[PBEsol] Al2PAs in P3m1, Zn substituting for Al (site 3 of 6), 1 in 24 (remark: doubtful: the moment doesn't fit the electron count, so bands are partly filled on this k-mesh): calculated largest energy gap near the Fermi level = 1.267 eV, calculated electronic gap between occupied and empty levels = 0.000 eV
[PBE+D3(BJ)] Sb2Se3 in Pnma, nanosheet, number of layers: 2: VBM depth below vacuum = 4.96 eV; vs observed: Sb2Se3 (orthorhombic, Pbnm setting, Pnma): ionisation energy 5.13 eV ((100) face, XPS valence band edge and secondary electron cut-off)
[WC] ordered AlTe0.5S0.5, nanosheet (remark: doubtful): E_vac − E_CBM = 3.87 eV
[r²SCAN] Th2SiGe in Pmc21, neutral Th vacancy (next to 4 Ge and 3 Si), 32-atom cell: mean density of states in a window of roughly ±0.4 eV centred on E_F = 0.625 states/eV per atom
[r²SCAN] Pb3HgSeTe3 in Amm2, neutral Te vacancy (next to 2 Hg and 4 Pb), 32-atom cell: calculated electronic gap between occupied and empty levels = 0.000 eV
[PBE] ordered Hf0.25Zr0.25Ti0.5O2 in Pm (remark: doubtful: the cell and its end members may not have kept one structure): energy relative to the composition-weighted average of ZrTiO4 and HfTiO4 in their P21/m forms = 0.144 meV/atom
[PBEsol] CdZnO2 in R3m, (11-20) surface, 10.1 Å film: VBM depth below vacuum = 5.74 eV
[LDA] AlGa2P3(11-20) surface in P3m1, 3.8 Å thick: E_vac − E_CBM = 4.04 eV
[PBEsol] IrTiSi2(010) surface in Pmc2_1, 9.3 Å thick: surface energy γ = 1.84 J/m²
[LDA] Co4AlLiSe8 in F-43m, neutral lithium antisite on the cobalt site (Li_{Co}), 28-site supercell, all Δμ = 0 relative to the elemental phases (remark: doubtful: it includes the strain energy of another functional's geometry): formation energy E_f = -0.10 eV
[MACE-MPA-0 (machine-learned potential)] hcp Zn: cell volume per atom = 15.2 Å³/atom; vs observed: volume 15.21 Å³/atom (diffraction)
[PBE] Pd4Se(001) surface in P-42_1c, 5.6 Å thick: electron work function = 4.75 eV